Relaxed structures from a DFT study of GaSb (F-43m) with Hg on 3.12% of the Ga sites (5.5×10²⁰ cm⁻³); periodic array of neutral dopants, at the undoped r2SCAN+rVV10 lattice

They can include metastable forms, forms that only their symmetry keeps from distorting, and reference structures, such as a clean host or a free molecule. Many lattices were held, and may come from another functional.

A doped cell (31 Ga, 1 Hg and 32 Sb atoms), relaxed in r2SCAN on the undoped crystal's lattice:
64
Lattice="12.2093 0 0 0 12.2093 0 0 0 12.2093" pbc="T T T"
Ga 3.061 3.064 0.015
Ga 6.101 6.106 -0.001
Ga 9.144 9.148 0.015
Hg 0 12.208 -0.001
Sb 7.637 1.525 1.521
Sb 4.589 4.591 1.526
Sb 10.683 4.571 1.521
Sb 1.522 7.64 1.522
Sb 7.616 7.62 1.526
Sb 4.568 10.687 1.522
Sb 1.574 1.578 1.575
Sb 10.63 10.633 1.575
Ga 6.106 3.05 3.047
Ga 3.047 6.109 3.047
Ga 9.159 6.103 3.046
Ga 6.1 9.162 3.047
Ga 3.061 0.019 3.061
Ga 0.014 3.064 3.061
Ga 12.189 9.147 3.061
Ga 9.144 12.194 3.061
Sb 4.589 1.529 4.589
Sb 10.682 1.526 4.568
Sb 1.527 4.59 4.588
Sb 7.631 4.579 4.574
Sb 4.575 7.634 4.575
Sb 10.679 7.619 4.59
Sb 1.522 10.686 4.568
Sb 7.617 10.682 4.589
Ga 6.103 0 6.102
Ga 12.207 0.001 6.101
Ga 3.046 3.049 6.106
Ga 9.158 3.051 6.101
Ga 0 6.105 6.101
Ga 6.102 6.106 6.102
Ga 3.047 9.162 6.1
Ga 9.159 9.162 6.106
Sb 1.52 1.525 7.638
Sb 7.617 1.528 7.616
Sb 4.575 4.578 7.63
Sb 10.681 4.593 7.616
Sb 1.526 7.619 7.617
Sb 7.63 7.634 7.631
Sb 4.589 10.683 7.617
Sb 10.684 10.688 7.638
Ga 9.145 0.021 9.146
Ga 12.188 3.064 9.146
Ga 0.014 9.148 9.144
Ga 3.061 12.194 9.144
Ga 6.1 3.05 9.158
Ga 3.047 6.103 9.159
Ga 9.158 6.108 9.158
Ga 6.105 9.162 9.159
Sb 10.633 1.576 10.633
Sb 1.575 10.633 10.63
Sb 4.568 1.526 10.683
Sb 1.521 4.571 10.684
Sb 7.616 4.593 10.681
Sb 4.588 7.62 10.68
Sb 10.683 7.64 10.683
Sb 7.637 10.688 10.684
Ga 6.102 0.001 12.207
Ga 9.144 3.063 12.189
Ga 12.207 6.107 12.207
Ga 3.06 9.147 12.19
